Computed values

compound; symmetry; system; measured; theory; remark; result
V2TaSn; Cmcm; -; -; HISS; -; calculated band gap 0.00 eV
ScGaN2; Cm; +1% uniaxial strain along [010]; -; DD-r2SCANH; -; calculated band gap 3.30 eV
Cl6In2LaRb; R3; +1.6% equibiaxial strain in (10-10), other strain components zero; -; r2SCAN; -; "energy relative to the unstrained cell 1.117 meV/atom; mean in-plane stress, positive in tension 0.296 GPa"
Mg5ZnSSe2Te3; Pm; -; -; PBEsol0; -; calculated band gap 3.09 eV
As2Cd2CsK; P-3m1; -; -; HSE06; -; calculated smallest direct gap 0.489 eV
Al4N3P; P-43m; +2.25% equibiaxial strain in (001), other strain components zero; -; N12-SX; -; calculated band gap 0.54 eV
NTi; R3m; -; NTi (Fm-3m): volume = 9.51 Å³/atom (diffraction); PBEsol; -; volume 9.4 Å³ per atom
Fe2MnNi; I4/mmm; +2% equibiaxial strain in (001), other strain components zero; -; PBEsol; doubtful; "density of states within about 0.2 eV of the Fermi level 0.994 states/eV per atom; mean Fermi velocity 2.414 10⁵ m/s; spin polarisation near the Fermi level -36.50 %; largest spin moment on one atom 2.435 μB; energy relative to the unstrained cell 12.44 meV/atom; mean in-plane stress, positive in tension 8.657 GPa"
Al6Nb2Ni3Rh; I4mm; -; -; PBEsol; -; volume 13.5 Å³ per atom
HgMgO4Zn2; Pmm2; -; -; r2SCAN; -; "density 6.700 g/cm³; mean distance to the nearest neighbour 1.995 Å; lattice constant a 3.281 Å; lattice constant b 6.705 Å; lattice constant c 4.728 Å; mean distance from the Hg site to its 4 nearest neighbours 2.257 Å"
PdSi2Ta2; Immm; -; -; LDA; -; formation energy -0.62 eV per atom
CdF8Hg3; Pm; -; -; PBEsol+D3(BJ); -; electron effective mass 0.25 electron masses